First-principles data

At the r2SCAN+rVV10 level, AgCuHgZnI6 (C2) shows a bulk modulus of 21 GPa.

According to r²SCAN, La4NiOs6Pt (No. 166) has a volume of 19 Å³ per atom.

At the r²SCAN level, SrMgSnO4 (Pmc21) shows a saturation velocity by the textbook estimate of 1.49 10⁵ m/s.

At the r²SCAN level, Zn2AuGaSe4 (No. 121) shows a density of 6.28 g/cm³, an energy above competing phases of 62 meV/atom and a cohesive energy of 3.03 eV/atom.

At the HSE06, intrinsic part, bands filled at 300 K level, Pb4Bi3 (No. 220) shows a spin Hall conductivity in HSE06 of 1090 ħ/e S/cm and a spin Hall conductivity in HSE06 with the spin along its own flow of 0 ħ/e S/cm.

At the DD-RSH-CAM with spin-orbit coupling level, cadmium germanium nitride (CdGeN2) (No. 33) shows a calculated band gap of 2.5 eV.

At the G0W0 with spin-orbit coupling level, Na4CdP2 (No. 24) shows a calculated band gap of 1.4 eV.

At the r²SCAN level, NbV2 (No. 227) shows a formation energy of -0.1 eV per atom.

According to Boltzmann equation in PET-MAD, on a structure that the potential relaxed and DFT didn't, PdGeSe (No. 29) (temperature: 300, grain: 50) has a mean lattice thermal conductivity at 300 K by the Boltzmann equation in a learned potential of 11.69 W/(m K), a lattice thermal conductivity in its best direction at 300 K by the Boltzmann equation in a learned potential of 13.20 W/(m K), a lattice thermal conductivity in its worst direction at 300 K by the Boltzmann equation in a learned potential of 9.90 W/(m K), a ratio of the best direction's lattice thermal conductivity to the worst's at 300 K by the Boltzmann equation in a learned potential of 1.33, a mean lattice thermal conductivity with one isotope of each element at 300 K by the Boltzmann equation in a learned potential of 12.33 W/(m K) and a mean width of the phonons, as a share of their frequency, at 300 K by the Boltzmann equation in a learned potential of 0.41 %.

At the phonons at Γ and the response to a field (r2SCAN) level, CuGaGeTe4 (No. 82) (temperature: 600, bands: hse06, carriers: electrons, doping: 19) shows a static permittivity, as AMSET was given it of 14.0 and a polar phonon's effective energy of 21 meV.

According to HSE, Sn4Se3S (No. 166) has a calculated band gap of 0.4 eV. In experiments on Sn4Se3S (alloy, Pnma), the band gap is 0.94 eV (300 K).

At the r²SCAN level, BeCr2S4 (Fd-3m) shows a shear modulus of 59 GPa and a Young's modulus of 148 GPa.